DFT results

* SrZrAs2O8 in C2/m, monoclinic: PBEsol (remark: doubtful) hole conductivity effective mass (directional harmonic mean) 4.242 m_e
* MgIrCuAl in F-43m, cubic: PBEsol formation enthalpy -0.42 eV per atom
* YMgB4 in P6/mmm, hexagonal, 2/2 superlattice: PBEsol ab-plane electron-phonon resistivity at 300 K 18.33 μΩ-cm, phonon-induced electrical resistivity in the c direction at 300 K 51.70 μΩ-cm, EPC constant λ 0.523, electron mean free path λ (300 K) 7.000 nm
* Cs3AgTe in P63/m, -1.5% uniaxial strain along [0001]: HSE06 (remark: doubtful) N(E) within ~0.2 eV of E_F 0.316 states/eV per atom
* Ge4SnSSe4 in R3m, rhombohedral, +2.25% strain applied along the [1-100] axis: PET-MAD-S 1.6 (machine-learned potential) (remark: without LO-TO splitting) ω_max(Γ) 254 1/cm
* HfAl5 in Cmmm, orthorhombic: r2SCAN unit cell dimension a 4.024 angstrom, b-axis length 12.58 angstrom, c 3.951 angstrom, volumetric mass density 5.205 g/cc, mean NN distance 2.820 angstrom
* AlPO4 in P21, monoclinic: HISS lowest q = 0 optical phonon frequency ν_opt (minus sign if imaginary) 28.15 1/cm
* Ba2CaWO6 in C2/m, monoclinic, ε = +2% along [001], all other strain components zero: rev-vdW-DF2 calculated band gap 2.81 eV; vs observed: unstrained Ba2CaWO6 (I4/m): band gap = 3.6 eV (powder, diffuse reflectance)
* HfW3 in P4/mmm, tetragonal: PBEsol formation enthalpy 0.07 eV per atom
* Ca3Se2Te in P-3m1, trigonal, at p = 1 GPa: r2SCAN lowest q = 0 optical phonon frequency ν_opt (minus sign if imaginary) 85.67 1/cm, average lattice thermal conductivity at 300 K 7.664 W/mK, κ_L (⊥ c, 300 K) 7.627 W/mK, lattice thermal conductivity κ_L along c at 300 K 7.738 W/mK, directionally averaged lattice thermal conductivity at 300 K without isotope scattering 8.075 W/mK
* Be2Hg2Se3Te in R3m, rhombohedral: rSCAN cell volume per atom 24.4 Å³/atom
* CdMgZnSSe2 in Cc, monoclinic, +0.75% strain applied along the [010] axis: HSE06 calculated band gap 2.66 eV
* ScLaSi2 in Amm2, orthorhombic: r2SCAN cell volume per atom 22.4 Å³/atom
* FeCo2In4 in I4/mmm, tetragonal: MACE-MPA-0 (machine-learned potential) lowest q = 0 optical phonon frequency ν_opt (minus sign if imaginary) 37.36 1/cm
* MgLaRhGe2 in I-4m2, tetragonal: PBEsol ρ × λ parallel to the c axis 20.23 10⁻¹⁶ Ω m², ν (Hill average) 0.269, longitudinal sound speed in the polycrystalline material 5.001 km s⁻¹, S-wave velocity of the polycrystalline material 2.812 km s⁻¹, elastic Debye temperature θ_D 347.3 K
* Li2PdH6 in Fm-3m, cubic: PBEsol cell volume per atom 7.8 Å³/atom
* HfAgGa2 in P4/mmm, tetragonal, with the lattice vectors of NbAgGa2: vdW-DF3-opt1 N(E) within ~0.2 eV of E_F 0.315 states/eV per atom
* TiV2SiC4 in P3m1: HSE06 lowest q = 0 optical phonon frequency ν_opt (minus sign if imaginary) 111.3 1/cm
* SrAgBi in P63mc, hexagonal: LDA lowest q = 0 optical phonon frequency ν_opt (minus sign if imaginary) 56.93 1/cm
* Sr2GeO4 in P21/m, monoclinic, at p = 2 GPa: r²SCAN+D3(BJ)-ATM (remark: without LO-TO splitting) ω_max(Γ) 762 1/cm
* Ca4PCl5 in C2/m, monoclinic: HSE06 calculated band gap 2.84 eV
* Ta2WCo in Fm-3m, cubic: PBEsol+DMFT max. long-lived d moment (PM state) 0.633 μB, largest instantaneous d-electron local moment 1.560 μB, quasiparticle mass enhancement 1.705
* Cu2La2Sb2N in I4/mmm, tetragonal: HSE06 formation enthalpy -0.62 eV per atom
* CsNaSn2Cl6 in R3, rhombohedral: SG4 (remark: doubtful) mean electronic dielectric constant ε_∞ 3.317, direction-averaged n(0) 1.821, double refraction (n_e − n_o) -0.023